Ba3La5Ga12 (P-6m2) by r2SCAN+rVV10 → volume 28.3 Å³ per atom
Fe₂Ga₂S₅ (P6₃/mmc, hexagonal) by r2SCAN+rVV10 → volume 18.8 Å³ per atom
trilithium vanadate (I-43m, cubic) by r2SCAN+U → volume 8.3 Å³ per atom [measured: Li3VO4 (Pmn21): volume 10.65 Å³/atom (diffraction)]
Sr3GeS (Pnma) by r²SCAN → volume 33.5 Å³ per atom
Al₅Ta₂₄Se₄₉ (Cm, monoclinic) by r2SCAN+D4 → volume 21.6 Å³ per atom
Ag₂Nb₃O₇F₃ (P2₁, monoclinic) by r2SCAN+rVV10 → volume 12.3 Å³ per atom
KLa₂AlSe₅ (I4/mcm, tetragonal) by r²SCAN → volume 27.6 Å³ per atom
Ca8Ni15SiO24(O2)8 (Pm) by r2SCANh → volume 12.7 Å³ per atom
AuSbTe (Pnma, orthorhombic) by r²SCAN → volume 29.2 Å³ per atom
infinite-layer SrFeO₂ by r2SCAN+U → volume 13.9 Å³ per atom [measured: volume 13.84 Å³/atom (diffraction)]
Pd₅GeTe₂ (I4/mmm, tetragonal) by r²SCAN → volume 19.7 Å³ per atom
gadolinium(II) oxide (P3m1, trigonal) by r2SCAN+rVV10 → volume 17.5 Å³ per atom
LuAlTeS2 (P-3m1) by HSE06+D3 → volume 25.6 Å³ per atom
SrGe₂O₅ (Cmce, orthorhombic) by HSE06 → volume 11.5 Å³ per atom
SrCu₂SiS₄ (I-42m, tetragonal) by r2SCAN+rVV10 → volume 19.4 Å³ per atom
LaIn₂GaN₄ (I-42m, tetragonal) by r²SCAN → volume 15.7 Å³ per atom